With DFT (r2SCAN), we obtain for MnB2 (manganese diboride) in Pmmn, #59 a density of states N(E) averaged over approximately E_F ± 0.2 eV of 0.202 states/eV per atom, a spin polarisation in the vicinity of the Fermi level of -20.57 % and a highest spin magnetic moment among all atomic sites of 1.030 μ_B. In experiments on MnB2 (P6/mmm), the ordered moment is 2.6 μB (powder, for Mn, neutron diffraction).

With r²SCAN+SOC, we obtain for La2O2Si in I4/mmm, #139 a density of states N(E) averaged over approximately E_F ± 0.2 eV of 0.748 states/eV per atom.

Calculations on Ni3V in P63/mmc, #194 with LAK yield a density of states N(E) averaged over approximately E_F ± 0.2 eV of 0.797 states/eV per atom.

With DFT (r2SCAN), we obtain for HfS6TaZr in P3m1, #156 a density of states N(E) averaged over approximately E_F ± 0.2 eV of 0.267 states/eV per atom.

With OFR2, we obtain for Ta7Pd in Pm-3 a density of states N(E) averaged over approximately E_F ± 0.2 eV of 1.121 states/eV per atom.

Calculations on As2HfNi2 in I4/mmm, #139 with hybrid DFT (HSE06) yield a density of states N(E) averaged over approximately E_F ± 0.2 eV of 0.334 states/eV per atom.

Calculations on F6PdTa in Fm-3m, #225 (under 4 GPa) with SOGGA (remark: doubtful: the average over energy may be far from the value at the Fermi level itself, and can even change the other way) yield a density of states N(E) averaged over approximately E_F ± 0.2 eV of 0.886 states/eV per atom.

With AM05, we obtain for MgN5Zr4 in Immm, #71 (+3% biaxial strain parallel to (001), zero out-of-plane strain) a density of states N(E) averaged over approximately E_F ± 0.2 eV of 0.268 states/eV per atom.

Calculations on Co4Ni3Pd3 in P3m1, #156 (under uniaxial strain of +2% in the [11-20] direction) with optB86b-vdW yield a density of states N(E) averaged over approximately E_F ± 0.2 eV of 1.184 states/eV per atom, a spin polarisation in the vicinity of the Fermi level of -69.36 % and a highest spin magnetic moment among all atomic sites of 1.821 μ_B.

With DFT-PBEsol, we obtain for Ag2Co2In3Sb3 in P3m1, #156 (under 4 GPa) a density of states N(E) averaged over approximately E_F ± 0.2 eV of 0.505 states/eV per atom.

With WC, we obtain for CoIrSc2 in P4/mmm, #123 a density of states N(E) averaged over approximately E_F ± 0.2 eV of 0.366 states/eV per atom, a Fermi-surface average of v_F of 4.986 10⁵ m/s, a spin polarisation in the vicinity of the Fermi level of 41.14 % and a highest spin magnetic moment among all atomic sites of 0.453 μ_B.

Calculations on AlInNSb in P3m1, #156 with r²SCAN+D3(BJ) yield a density of states N(E) averaged over approximately E_F ± 0.2 eV of 0.190 states/eV per atom.

With WC, we obtain for Ag2CuS2 in P21/c, #14 (under 8 GPa) a density of states N(E) averaged over approximately E_F ± 0.2 eV of 0.379 states/eV per atom.

Calculations on C4CrSiTi2 in P3m1, #156 (same cell size and shape as WTi2SiC4) with SCAN yield a density of states N(E) averaged over approximately E_F ± 0.2 eV of 0.088 states/eV per atom, a spin polarisation in the vicinity of the Fermi level of 99.95 % and a highest spin magnetic moment among all atomic sites of 2.197 μ_B.

With hybrid DFT (HSE06), we obtain for CuLa2Ni in P21/m, #11 a density of states N(E) averaged over approximately E_F ± 0.2 eV of 0.700 states/eV per atom.

With LAK, we obtain for B19 TiPt in Pmma a density of states N(E) averaged over approximately E_F ± 0.2 eV of 0.833 states/eV per atom and a Fermi-surface average of v_F of 3.613 10⁵ m/s.